When tetragonal WSe$_{3}$ (tungsten triselenide) (P$\bar{4}$2$_{1}$m) is calculated with RPBE (remark: doubtful: it includes the strain energy of another functional's geometry), the formation energy per atom is -0.06 eV per atom.
We ran WC on orthorhombic FeNiB (Ima2) (+2.4% biaxial strain in the (001) plane) and found that its DOS within ~0.2 eV of E$_{F}$ is 0.761 states/eV per atom, its spin polarization ratio near the Fermi energy is -33.16 % and its largest atomic spin magnetic moment is 1.850 μ_B.
We ran AM05 on orthorhombic Ga$_{2}$AlAs$_{3}$ (Imm2) and found that its V/N is 22.9 Å3/atom.
Experiment gives unstrained LiGeNbO5 (Pnma) a volume of 12.18 Å³/atom (diffraction). When orthorhombic LiGeNbO$_{5}$ (Pnma) (-0.5% uniaxial strain along [100]) is calculated with PET-OMAD-S (machine-learned potential), the V/N is 12.2 Å3/atom.